Computed values

triclinic cupric tungstate (P-1, No. 2) was studied in vdW-DF2, where its heat of formation equals -1.92 eV/atom. Measurements on CuWO4 (P-1) find a formation enthalpy of -1105 kJ/mol (298 K). hexagonal perovskite Ba$_5$O$_{15}$Ta$_4$ was studied in rVV10, where its computed VBM–CBM gap equals 3.02 eV. In experiments on it, the band gap is 3.9 eV (layered perovskite type, powder). Hg3AsS4Br (P63mc) was studied in BLYP (remark: it relaxed far from the starting structure), where its lattice parameter a equals 7.724 Å and its length of lattice vector c equals 19.701 Å. Measurements on it find a = 7.437, c = 9.347 Å (single crystal, 293 K, single-crystal X-ray diffraction). Within r²SCAN+rVV10, half-Heusler titanium nickel stannide is found to have a heat of formation of -0.60 eV/atom. Within r²SCAN+D4, KNb3O8 (Cmcm) is found to have a volume of 15.0 Å3/atom. In the lab, it shows a volume of 14.91 Å³/atom (diffraction). Within HSEsol, zinc blende gallium monoarsenide is found to have a compression modulus of 78 GPa. Experiment gives GaAs (F-43m) a bulk modulus of 74.8 GPa (zincblende). Within revPBE+D3, filled skutterudite Fe$_4$P$_{12}$Pr is found to have a heat of formation of -0.79 eV/atom. orthorhombic perovskite silver metaniobate (Pbcm, No. 57) was studied in BEEF-vdW, where its lattice parameter a equals 5.696 Å, its lattice parameter b equals 5.763 Å and its length of lattice vector c equals 15.692 Å. When it is measured, a = 5.546, b = 5.603, c = 15.636 Å (292 K, diffraction, on the paper's own axes). Within LDA, rhodium monosilicide (RhSi) (P2$_1$/c, No. 14) is found to have a volume of 12.8 Å3/atom. Experiment gives it a volume of 13.04 Å³/atom (diffraction). NaBa2Cu3S5 (C2/m) was studied in revTPSS, where its computed min. direct gap equals 1.01 eV. Within B3LYP, Ga$_3$Ge$_2$O$_{10}$Pr$_3$S$_3$ (P-62c, No. 190) (remark: 4f levels left out) is found to have a computed VBM–CBM gap of 4.71 eV. Within B3LYP, wurtzite cadmium(II) selenide (P6$_3$mc, No. 186) is found to have an electronic dielectric constant of 6.28. Measurements on it find an electronic permittivity of 6. Within HSE06, Cu$_2$Y (Imma, No. 74) is found to have a single-crystal elastic constant C33 of 117 GPa, a single-crystal elastic constant C44 of 17.2 GPa and a single-crystal elastic constant C66 of 4.6 GPa. B2 YRh (Pm-3m) was studied in r2SCAN, where its lattice parameter a equals 3.418 Å. When it is measured, a = 3.41 Å (CsCl type, 298 K). monoclinic copper germanium sulphide was studied in revPBE, where its volume equals 19.4 Å3/atom. Within RPBE, corundum-type dirhodium trioxide is found to have a volume of 11.1 Å3/atom.